Task: estimate the PBEsol result for zinc-blende GaP.
Answer: enthalpy of formation -0.41 eV per atom
Experimentally, GaP (F-43m) has a formation enthalpy of -102 kJ/mol (cubic).

Task: estimate the PBEsol result for Al3GaTe2Se2 in C2.
Answer: enthalpy of formation -0.23 eV per atom

Task: estimate the SCAN result for In2AsSb in P3m1 (remark: doubtful: it includes the strain energy of another functional's geometry).
Answer: enthalpy of formation -0.21 eV per atom

Q: What does r2SCAN give for Ca4F6BrCl in No. 6 (remark: doubtful: it includes the strain energy of another functional's geometry)?
A: The enthalpy of formation is -3.78 eV per atom.

Q: What does PBEsol give for Au2AgSn in P-6m2?
A: The enthalpy of formation is 0.00 eV per atom.

Q: What does SCAN give for Ti4N4SO in No. 8 (remark: doubtful: it includes the strain energy of another functional's geometry)?
A: The enthalpy of formation is -1.77 eV per atom.

Task: estimate the PBE result for spinel Y2MgSe4.
Answer: enthalpy of formation -1.73 eV per atom

Q: What does PBEsol give for CsRbSnI4Br2 in No. 119?
A: The enthalpy of formation is -1.21 eV per atom.

Task: estimate the LDA result for Sb3GaSe4Te2 in No. 8 (remark: doubtful: it includes the strain energy of another functional's geometry).
Answer: enthalpy of formation -0.23 eV per atom

Q: What does PBE give for Hf3Rh3SiGe2 in No. 174?
A: The enthalpy of formation is -0.92 eV per atom.

Task: estimate the PET-MAD-S 1.6 (machine-learned potential) result for ordered Ta0.5Nb0.5W in No. 10.
Answer: enthalpy of formation -0.05 eV per atom

Task: estimate the MACE-MPA-0 (machine-learned potential) result for ScBi2AlO6 in No. 146.
Answer: enthalpy of formation -2.37 eV per atom

Task: estimate the MACE-MPA-0 (machine-learned potential) result for ScGaAlN3 in No. 156.
Answer: enthalpy of formation -1.16 eV per atom

Task: estimate the PBE result for ScCu2PS2 in No. 139 (remark: doubtful: it includes the strain energy of another functional's geometry).
Answer: enthalpy of formation -0.49 eV per atom

Q: What does MS2 give for Sr2TaTiO6 in Fm-3m (remark: doubtful: it includes the strain energy of another functional's geometry)?
A: The enthalpy of formation is -3.11 eV per atom.

Q: What does optB88-vdW give for sperrylite (PtAs2) (remark: doubtful: it includes the strain energy of another functional's geometry)?
A: The enthalpy of formation is -0.47 eV per atom.
Experiment gives PtAs2 (Pa-3) a formation enthalpy of -175.7 kJ/mol (powder, 298 K, torsion effusion decomposition pressures).

Task: estimate the r2SCAN result for TiNb3Ru6Al2 in P-3m1 (remark: doubtful: it includes the strain energy of another functional's geometry).
Answer: enthalpy of formation -0.69 eV per atom

Q: What does r2SCAN give for a 2D sheet of Hf2SnS6 in No. 12 (1 layer) (remark: doubtful: it includes the strain energy of another functional's geometry)?
A: The enthalpy of formation is -1.35 eV per atom.

Q: What does SevenNet-l3i5 (machine-learned potential) give for Cu3Au-type PtNi3?
A: The enthalpy of formation is -0.09 eV per atom.

Task: estimate the PBE result for Ti4Al3Si4Ge in No. 5.
Answer: enthalpy of formation -0.41 eV per atom

Task: estimate the MACE-MPA-0 (machine-learned potential) result for ordered Zr0.25Hf0.25Ti0.5O2 in No. 21.
Answer: enthalpy of formation -3.39 eV per atom

Q: What does PBE give for YScTa2O8 in No. 3 (remark: doubtful: it includes the strain energy of another functional's geometry)?
A: The enthalpy of formation is -3.28 eV per atom.

Task: estimate the LDA result for galena (PbS) in No. 225.
Answer: enthalpy of formation -0.62 eV per atom
As measured, it has a formation enthalpy of -100.4 kJ/mol (298 K).

Task: estimate the r²SCAN+rVV10 result for WReS2Te2 in No. 6 (remark: doubtful: it includes the strain energy of another functional's geometry).
Answer: enthalpy of formation -0.28 eV per atom

Task: estimate the MACE-MPA-0 (machine-learned potential) result for CsH2AsO4 in No. 11.
Answer: enthalpy of formation -1.53 eV per atom

Task: estimate the PET-OMAD-S (machine-learned potential) result for ordered Sn0.375Si0.625 in No. 215.
Answer: enthalpy of formation 0.13 eV per atom

Q: What does PBE give for Ag3ClF2 in No. 139?
A: The enthalpy of formation is -0.88 eV per atom.

Task: estimate the r2SCAN result for Al4GeO8 in C2/m.
Answer: enthalpy of formation -3.02 eV per atom

Q: What does vdW-DF-cx give for TiVO4 in No. 113 (remark: doubtful: it includes the strain energy of another functional's geometry)?
A: The enthalpy of formation is -2.95 eV per atom.

Task: estimate the rVV10 result for AgCdSb3 in No. 107.
Answer: enthalpy of formation 0.17 eV per atom

Q: What does r2SCAN give for ordered In0.25Ga0.5Al0.25Sb0.75As0.25 in No. 8?
A: The enthalpy of formation is -0.26 eV per atom.

Q: What does PBE+D3(BJ) give for a 2D sheet of 4Hb-TaSe2 in No. 194 (1 layer)?
A: The enthalpy of formation is -0.66 eV per atom.